Simulation summary

Si2 Sn1 (I-4m2, #119) ((110) plane strained biaxially by +0.8%) was studied in DFT (PBEsol), where its volume equals 24.6 Å³/atom.
zinc-blende GaSb (F-43m) (+2% uniaxial strain along [111]) was studied in DFT (PBE), where its volume equals 30.3 Å³/atom.
Ag2 Co1 Cu1 (P2/m, #10) ((010) plane strained biaxially by +1.6%) was studied in MACE-MPA-0 (machine-learned potential), where its volume equals 15.3 Å³/atom.
In3 P2 Sb1 (I-4m2, #119) ((110) plane strained biaxially by -0.5%) was studied in r2SCAN meta-GGA, where its volume equals 28.6 Å³/atom.
Co3 In2 Pd3 Sn2 (Pmm2, #25) was studied in DFT (PBEsol), where its volume equals 16.9 Å³/atom.
Pt1 Se4 Ti1 (P-3m1, #164) ((0001) plane strained biaxially by +1%) was studied in GFN1-xTB (tight binding) (remark: doubtful: it relaxed to a cell whose proportions differ from the given one's by over 8%), where its volume equals 19.1 Å³/atom.
Within PET-OMat-S (machine-learned potential), CoWP (Pnma) (+3% uniaxial strain along [010]) is found to have a volume of 12.4 Å³/atom.
Mg (R-3m) was studied in r2SCAN meta-GGA, where its volume equals 22.5 Å³/atom. In the lab, Mg (P63/mmc) shows a volume of 23.79 Å³/atom (diffraction).
Within r2SCAN meta-GGA, 2H-CuInO2 is found to have a volume of 13.7 Å³/atom. Experiment gives CuInO2 (R-3m) a volume of 13.60 Å³/atom (diffraction).
Within DFT (PBEsol), vacancy-ordered double perovskite Cs2TeCl6 (Fm-3m) is found to have a volume of 31.5 Å³/atom. Experiment gives it a volume of 31.69 Å³/atom (diffraction).
B3 In2 N3 P2 (Cm, #8) (P = 5 GPa) was studied in DFT (PBE), where its volume equals 11.5 Å³/atom.
Within optB88-vdW, Br1 F1 Mg1 (P63/mmc, #194) (+1.2% strain applied along the [1-100] axis) (remark: doubtful: the cell may not be fully relaxed) is found to have a volume of 24.0 Å³/atom.